Computed values

| Crystal | Space group | System | Functional | Remark | Formation energy per atom [eV per atom] | measured |
|---|---|---|---|---|---|---|
| Al2N5Sc2Y | R3m, rhombohedral | - | LDA | - | -1.92 | - |
| PbSe2Sn | - | 2D form | PBEsol+SOC | doubtful: it includes the strain energy of another functional's geometry | -0.36 | - |
| Ga2Li5NaZn | Cm, monoclinic | - | PET-OMat-S (machine-learned potential) | doubtful | -0.15 | - |
| trirutile MgO6Sb2 | - | - | SevenNet-l3i5 (machine-learned potential) | - | -1.76 | formation enthalpy -1743 kJ/mol (bystromite (tetragonal), powder, 298.15 K, high-temperature oxide melt solution calorimetry) |
| InAl2P3 | P3m1 | - | PBE+D3 | doubtful: it includes the strain energy of another functional's geometry | -0.51 | - |
| β-GaS | - | - | PET-OMat-S (machine-learned potential) | doubtful: it includes the strain energy of another functional's geometry | -0.64 | formation enthalpy -209.2 kJ/mol (298.15 K) |
| C2TaV | R-3m, rhombohedral | - | PBE | - | -0.55 | - |
| Rh2CoNiTi2Al2 | Cmmm | - | PET-OMat-S (machine-learned potential) | - | -0.70 | - |
| O6RuSnSr2 | I4/m, tetragonal | - | PBE | not the ground state | -1.96 | - |
| WNi | P4/mmm | - | PET-OMat-S (machine-learned potential) | - | 0.07 | - |
| MgZn3O4 | Pm | - | r2SCAN | - | -1.98 | - |
| Nb4SiGe2Sn3 | Imm2 | - | PBEsol | - | 0.02 | - |